First-principles data

HfSiC2 (space group R3m), on the lattice of TiSiC2 by GLLB-SC (remark: doubtful) → direction-averaged hole mass mh (harmonic mean) 1.220 mₑ
α-NiS by PET-OMAD-S (machine-learned potential) (remark: without LO-TO splitting) → highest-frequency Γ mode without LO–TO splitting 285 1/cm [experiment: NiS (R3m): highest zone-centre phonon 370 cm⁻¹ (Raman)]
rock-salt PbSe (space group No. 225), pressurized to 4 GPa by PET-OMAD-S (machine-learned potential) → K0 66 GPa [experiment: PbSe (Fm-3m) at ambient pressure: bulk modulus 50 GPa]
rock-salt NaF (space group Fm-3m) by DFT-PBEsol → K0 50 GPa [experiment: bulk modulus 48.3 GPa (rock salt, single crystal, 298 K, adiabatic, from single-crystal elastic constants, ultrasonic pulse)]
dolomite CaMgC2O6 (space group R-3), at 4 GPa by RPBE → mean atomic volume 11.0 Å³ per atom [experiment: CaMgC2O6 (R-3) at ambient pressure: volume 10.72 Å³/atom (diffraction)]
layered LiRhO2 (space group R-3m) by DFT (r2SCAN) → ρ 6.273 g/cm³, mean nearest-neighbour distance 2.088 Å, cell length a 3.042 Å, c-axis length 14.05 Å, average of the 6 shortest interatomic distances from the Li site 2.161 Å [experiment: a = 3.018, c = 14.2 Å (powder)]
InGaN2 (space group No. 160) by PBE+SOC → calculated bandgap energy 0.24 eV [experiment: In0.5Ga0.5N (alloy, wurtzite, P63mc): band gap 1.75 eV (film, 295 K, optical absorption)]
gahnite (ZnAl2O4) by PET-OMat-S+D3(BJ) (machine-learned potential) → Tr(κL)/3 at 300 K 26.27 W/m·K, κl,avg (300 K, no isotope scattering) 27.07 W/m·K [experiment: thermal conductivity 27.3 W/(m K) (ceramic, 97.0% dense, xenon flash)]
Sr2HgN2 (space group No. 139) by TASK → calculated bandgap energy 1.08 eV
CuAu-ordered GaAlN2 (space group P-4m2) by DFT-PBEsol (remark: without LO-TO splitting) → highest-frequency Γ mode without LO–TO splitting 688 1/cm
SrF2 (space group No. 225), at the lattice parameters of BaF2 by DFT-PBEsol → static dielectric constant ε0 16.9 [experiment: unstrained SrF2 (Fm-3m): static permittivity 6.5 (300 K, 500 Hz to 100 GHz)]
W3Ta2 (space group No. 166) by SevenNet-l3i5 (machine-learned potential) → mean atomic volume 16.7 Å³ per atom
Ti3AlC (space group Pm-3m) by DFT-PBE → formation energy -0.63 eV/atom
ferroelectric LiNbO3 (space group R3c), at 16 GPa by DFT-PBEsol (remark: without LO-TO splitting) → highest-frequency Γ mode without LO–TO splitting 919 1/cm [experiment: LiNbO3 (R-3) at ambient pressure: highest zone-centre phonon 738 cm⁻¹ (powder, Raman scattering)]
antifluorite Mg2Pb by DFT-PBEsol (remark: without LO-TO splitting) → highest-frequency Γ mode without LO–TO splitting 205 1/cm
half-Heusler LuPdSb (space group F-43m) by PET-OMAD-S (machine-learned potential) → longitudinal wave velocity of the polycrystalline aggregate 3.800 km/s, aggregate shear-wave velocity VS 2.016 km/s, elastic Debye temperature θD 238.2 K